IrNi3Ge2Si2 (Pm), uniaxial strain ε = -1.2% along [001]
functional: PBEsol
density of electronic states g(E) within roughly 0.2 eV on either side of the Fermi level: 0.292 states/eV per atom
strain energy: 0.944 meV per atom
σ (uniaxial, tension positive): -1.898 GPa

SbS2H (R3m)
functional: HSE12s+SOC
density of electronic states g(E) within roughly 0.2 eV on either side of the Fermi level: 0.558 states/eV per atom
mean Fermi velocity ⟨v_F⟩: 4.798 10⁵ m/s

intermetallic Hf3Pt2NiAl3 (P-62m), uniaxial strain ε = +1.6% along [0001]
functional: HSE06
density of electronic states g(E) within roughly 0.2 eV on either side of the Fermi level: 0.241 states/eV per atom

intermetallic Lu6PdIn2 (P-62m), cell parameters taken from Y6PdIn2
functional: r²SCAN
density of electronic states g(E) within roughly 0.2 eV on either side of the Fermi level: 1.064 states/eV per atom

GePtS2Te2 (P-3m1), cell parameters taken from GeSnS2Te2
functional: r²SCAN+rVV10
density of electronic states g(E) within roughly 0.2 eV on either side of the Fermi level: 0.298 states/eV per atom

B2 RhFe (Pm-3m), cell parameters taken from RhGa
functional: PBEsol
density of electronic states g(E) within roughly 0.2 eV on either side of the Fermi level: 1.082 states/eV per atom
mean Fermi velocity ⟨v_F⟩: 2.910 10⁵ m/s
near-E_F spin polarization: -80.25 %
Hill-averaged shear modulus G_H: 76.99 GPa
Hill-averaged Young's modulus: 203.8 GPa
elastic stiffness c11: 252.9 GPa
experiment: unstrained RhFe (Pm-3m): Young's modulus = 170 GPa (measured Young's modulus)

Co2Pd6Ni (Fmmm), +0.75% biaxial strain in the (001) plane
functional: PBEsol
density of electronic states g(E) within roughly 0.2 eV on either side of the Fermi level: 1.054 states/eV per atom
near-E_F spin polarization: -65.55 %
maximum local spin moment: 2.030 μ_B
strain energy: 1.127 meV per atom
direction-averaged in-plane stress σ_ip (positive for tension): 1.766 GPa

B20 PtAl
functional: optB86b-vdW
density of electronic states g(E) within roughly 0.2 eV on either side of the Fermi level: 0.218 states/eV per atom